DFT results

compound	space group	system	functional	remark	result	experimental value
BaAu5Zn	I-4m2	-	TASK	-	density of electronic states g(E) within roughly 0.2 eV on either side of the Fermi level 0.292 states/eV per atom	-
InCu3Se6	Cmmm, No. 65	-	PBEsol+D3(BJ)	-	density of electronic states g(E) within roughly 0.2 eV on either side of the Fermi level 0.696 states/eV per atom	-
ZrSe3	Cmcm, No. 63	on the lattice of TiSe3	DFT (LDA)	-	density of electronic states g(E) within roughly 0.2 eV on either side of the Fermi level 0.293 states/eV per atom	-
Au4Hf	I4/m, No. 87	-	DFT-PBEsol	-	density of electronic states g(E) within roughly 0.2 eV on either side of the Fermi level 0.265 states/eV per atom; G_VRH 47.73 GPa; E_VRH 131.3 GPa; second-order elastic constant C11 214.7 GPa; second-order elastic constant C12 148.7 GPa; second-order elastic constant C13 162.9 GPa	-
NiPtIr2	I-4m2, No. 119	-	DFT-PBEsol	doubtful: the average over energy may be far from the value at the Fermi level itself, and can even change the other way	density of electronic states g(E) within roughly 0.2 eV on either side of the Fermi level 1.151 states/eV per atom	-
Ni4CoSr	P-6m2, No. 187	-	DFT-r2SCAN	-	density of electronic states g(E) within roughly 0.2 eV on either side of the Fermi level 1.095 states/eV per atom; degree of spin polarisation around E_F -77.13 %; largest single-site spin moment (m_max) 1.979 Bohr magnetons	-
LuPo	P63/mmc	-	LDA (VWN)+SOC	-	density of electronic states g(E) within roughly 0.2 eV on either side of the Fermi level 0.735 states/eV per atom	-
CaAg6Ge2	P4/mmm	-1% biaxial strain in the (001) plane	DFT (LDA)	-	density of electronic states g(E) within roughly 0.2 eV on either side of the Fermi level 0.310 states/eV per atom	-
Zr2S	P63/mmc	at 2.5 GPa	rev-vdW-DF2	-	density of electronic states g(E) within roughly 0.2 eV on either side of the Fermi level 0.424 states/eV per atom	-
Bi2PrZn3	P-3m1, No. 164	+2.4% biaxial strain in the (0001) plane	DFT-r2SCAN	-	density of electronic states g(E) within roughly 0.2 eV on either side of the Fermi level 0.875 states/eV per atom; degree of spin polarisation around E_F 68.44 %; largest single-site spin moment (m_max) 2.127 Bohr magnetons	-
Co5Cu	Cmmm, No. 65	-	DFT-HSE06	doubtful: the cell isn't fully relaxed	density of electronic states g(E) within roughly 0.2 eV on either side of the Fermi level 0.311 states/eV per atom; degree of spin polarisation around E_F -34.71 %; largest single-site spin moment (m_max) 2.144 Bohr magnetons	-
Al3Pd2Hf3	P-62m, No. 189	on the lattice of Hf3Pd2In3	DFT-PBEsol	-	density of electronic states g(E) within roughly 0.2 eV on either side of the Fermi level 0.613 states/eV per atom	-
Pd5TiSi	P4/mmm, No. 123	-	r²SCAN+D3(BJ)-ATM	-	density of electronic states g(E) within roughly 0.2 eV on either side of the Fermi level 0.424 states/eV per atom	-
Hf2C	P-3m1, No. 164	on the lattice of Nb2C	MS1	-	density of electronic states g(E) within roughly 0.2 eV on either side of the Fermi level 0.498 states/eV per atom; average v_F 3.658 10⁵ m/s	-
InTa8	I4/mmm, No. 139	-	HISS	-	density of electronic states g(E) within roughly 0.2 eV on either side of the Fermi level 0.711 states/eV per atom	-
Pb4BeS5	R-3m, No. 166	-	DFT-r2SCAN	-	density of electronic states g(E) within roughly 0.2 eV on either side of the Fermi level 0.015 states/eV per atom	-
IrPb2O4	I4/mmm, No. 139	-	M06-SX	-	density of electronic states g(E) within roughly 0.2 eV on either side of the Fermi level 0.193 states/eV per atom	-
PdPt3Hf4	Pm, No. 6	-	DFT-PBEsol	-	density of electronic states g(E) within roughly 0.2 eV on either side of the Fermi level 0.498 states/eV per atom; G_VRH 56.76 GPa; E_VRH 154.5 GPa; Poisson's ratio (Voigt–Reuss–Hill average) 0.361; longitudinal sound velocity v_l (polycrystalline) 4.038 km s⁻¹; transverse wave speed c_T in a polycrystalline solid 1.885 km s⁻¹	-
IrO3	R-3c	-2% biaxial strain in the (11-20) plane	DFT (LDA)	-	density of electronic states g(E) within roughly 0.2 eV on either side of the Fermi level 0.447 states/eV per atom	-
CdMnSi	P4/nmm	on the lattice of MgMnSi	DFT-r2SCAN	-	density of electronic states g(E) within roughly 0.2 eV on either side of the Fermi level 0.540 states/eV per atom; degree of spin polarisation around E_F -23.19 %; G_VRH 43.04 GPa; E_VRH 105.1 GPa; second-order elastic constant C11 104.6 GPa; second-order elastic constant C12 14.62 GPa	-
Ir2Au3PtFe2	Pmmm, No. 47	-	mTASK	-	density of electronic states g(E) within roughly 0.2 eV on either side of the Fermi level 0.566 states/eV per atom; degree of spin polarisation around E_F -42.30 %; largest single-site spin moment (m_max) 3.702 Bohr magnetons	-
SnMn3	P63/mmc, No. 194	-	DFT-HSE06	-	density of electronic states g(E) within roughly 0.2 eV on either side of the Fermi level 0.409 states/eV per atom; degree of spin polarisation around E_F -29.17 %; largest single-site spin moment (m_max) 3.488 Bohr magnetons	ordered moment = 3 μB (for Mn, by neutron diffraction)
Rh4ZrY3	P4/mmm, No. 123	+2% biaxial strain in the (001) plane	MS-B86bl	-	density of electronic states g(E) within roughly 0.2 eV on either side of the Fermi level 0.606 states/eV per atom	-
TaCo4Au	F-43m	-	DFT-PBEsol	-	density of electronic states g(E) within roughly 0.2 eV on either side of the Fermi level 1.467 states/eV per atom; degree of spin polarisation around E_F -59.39 %; G_VRH 107.1 GPa; E_VRH 280.3 GPa; second-order elastic constant C11 378.8 GPa; second-order elastic constant C12 176.1 GPa	-